Computed values

Compound, Symmetry, System, Theory, Volume [Å³/atom], experiment
ZnHf2O5, Cmcm, -, HSE, 13.4, -
trigonal Ga2SbS2, P-3, -, r²SCAN+D4, 25.8, -
orthorhombic Sc3BO6, Pnma, -, r²SCANh, 10.8, -
tetragonal AgIn3As2Se2, P-4m2, -, r²SCAN+rVV10, 27.9, -
Ca7Ta16PoO48, Pm, -, r²SCANh, 12.6, -
triclinic Cr3Ti2WO16, P-1, -, r²SCAN+rVV10, 12.8, -
cubic BaTiO3, Pm-3m, -, HSE, 12.6, volume 13.61 Å³/atom (diffraction)
orthorhombic YbAgInGa, Pnma, spin polarization neglected, r²SCAN, 21.4, -
In2SnS4, Pnma, -, r²SCAN, 22.4, -
B2 MgRh, -, -, r²SCAN+rVV10, 14.6, volume 14.88 Å³/atom (diffraction)
CoSe2, P-3m1, -, r²SCAN, 18.2, CoSe2 (Pa-3): volume 16.76 Å³/atom (diffraction)
hexagonal Tl2SrO2, P6_3/mmc, -, rev-vdW-DF2, 20.9, -
KBe4P3, R-3m, -, r²SCAN, 15.7, -
Ca5ScS6, P-3m1, -, r²SCAN, 22.0, -
trigonal HfTi2Sn3B2O9N2, P312, -, r²SCAN, 16.0, -
TlNb12WO33, Pmmm, -, r²SCAN, 15.2, -
trigonal Sc3Hf2TiC4, P-3m1, -, r²SCAN, 14.9, -
Ag3Zr2O6, P63/mcm, -, r²SCAN, 17.2, -
orthorhombic ordered Ta1.5Nb0.5Si, Fmm2, -, r²SCAN, 16.1, -
monoclinic OsSbP, P2_1/c, -, r²SCAN, 18.0, -
orthorhombic Rb2MgS2, Ibam, -, r²SCAN+rVV10, 29.6, -
trigonal PdGeTeO6, P312, -, r²SCAN, 11.4, -
orthorhombic BaPd, Cmcm, -, r²SCAN, 30.6, -
Rb6BaBi4Hf4O18, P2/m, -, r²SCAN, 18.6, -
rhombohedral Ni15Zn12Al2As2, R-3m, -, r²SCAN, 12.5, -
trigonal BaTa3W3N9, P31m, -, r²SCAN, 13.5, -
NaLaCuH5, Ama2, -, r²SCAN+rVV10, 12.1, -
monoclinic ordered Hg0.5Cd0.5P2, Pc, -, r²SCAN+rVV10, 22.9, -
IrGe2, P2/m, -, r²SCAN, 16.8, -
K15Ga7Al8O28(NH2)F3, P1, -, HSE, 15.0, -
NaBeB3O6, C2221, -, GGA-PBEsol, 11.1, "NaBeB3O6 (Pna21): volume 10.85 Å³/atom (293 K, diffraction)"
orthorhombic Cs2LiAlAsP, Pbam, -, r²SCAN+rVV10, 27.5, -